Computed values

- Ti2PtPdSi4 (Pm): WC computed band gap Eg 0.0 eV
- Hf2Sn2S7Se (Cm): PBEsol volume per atom 23 Å3/atom
- NiPS4 (C2/m): rVV10 near-Fermi-level density of states (DOS, window half-width ≈ 0.4 eV) 0.388 states/eV per atom, spin polarisation near the Fermi level 38.51 %, maximum atom-resolved spin moment 0.579 μ_B
- ordered Hf0.5Zr0.5S2 (I-4m2): SevenNet-0+D3(BJ) (machine-learned potential) elastic constant C44 18.73 GPa
- SnGeSi2O8 (C2), (001) biaxial strain, ε = -3%: PET-MAD-S 1.6 (machine-learned potential) volume per atom 14 Å3/atom
- CsTlBr3 (Fm-3m): PBEsol volume per atom 38 Å3/atom
- La2MnSnO6 (Fm-3m), at p = 10 GPa: PBEsol+U (remark: doubtful) near-Fermi-level density of states (DOS, window half-width ≈ 0.2 eV) 0.095 states/eV per atom, spin polarisation near the Fermi level 53.03 %
- ordered GaSe0.5S0.5 (P-6m2), +1% [1-100] uniaxial strain: optB88-vdW electron effective mass m* 0.14 m_0
- AgCu2AuSn2 (I4mm), (100) biaxial strain, ε = -1%: optB88-vdW near-Fermi-level density of states (DOS, window half-width ≈ 0.2 eV) 0.336 states/eV per atom
- Pb2TiHfO6 (Pmm2), (001) biaxial strain, ε = -1%: LDA E(ε) − E(0) 2.193 meV per atom, average in-plane stress (σxx + σyy)/2 (tensile > 0) -2.498 GPa
- ZrGeO4 (zirconium orthogermanate) (P4/nbm): PBE+U+D3(BJ)-ATM bulk modulus B0 222 GPa; vs experiment: ZrGeO4 (I41/a): bulk modulus 238 GPa
- CoPt3Ni4Si8 (Pm): PBEsol mean distance between the cobalt site and the 10 closest atoms 2.513 angstrom
- Hf5Ga3 (P63/mcm), -1.2% biaxial strain in the (0001) plane: PBE near-Fermi-level density of states (DOS, window half-width ≈ 0.4 eV) 0.671 states/eV per atom
- TiSiC2 (P6_3mc), -4.5% [1-100] uniaxial strain: HSE06 computed smallest valence-to-conduction band gap at the same k-point 1.595 eV
- cubic indium monophosphide (F-43m): PBE (remark: without LO-TO splitting) highest-frequency Γ mode without LO–TO splitting 284 cm⁻¹; vs experiment: highest zone-centre phonon 305 cm⁻¹ (zinc blende, single crystal, 300 K, Raman scattering)
- ordered Bi2Se1.5Te1.5 (C2/m): LDA E_f -0.2 eV atom⁻¹
- SnO2 (tin(IV) oxide), nanosheet: PBE E_f -1.5 eV atom⁻¹
- Ag2CuSn (P3m1): r2SCAN computed band gap Eg 0.0 eV
- K3LaI6 (Fm-3m), cell parameters taken from K3LaBr6: HSE06@PBE computed smallest valence-to-conduction band gap at the same k-point 4.077 eV
- ordered Mg0.5Zn0.5O (P-6m2): revPBE+D3(BJ) frequency of the lowest Γ-point optical mode (negative values denote imaginary frequencies) 191.3 cm⁻¹
- HfWS5 (I4mm): PBE volume per atom 35 Å3/atom
- CsFeBO3 (P212121): PBE+U maximum atom-resolved spin moment 3.740 μ_B
- ordered Ni3Ge0.5Si0.5 (P4/mmm), (001) biaxial strain, ε = +1%: PBE computed band gap Eg 0.0 eV
- GaAlO3 (Cm), +2.4% shear strain between [001] and [010]: PBE computed band gap Eg 2.9 eV; vs experiment: GaAlO3 (alloy, R-3c): band gap 6.45 eV (film, XPS energy-loss onset)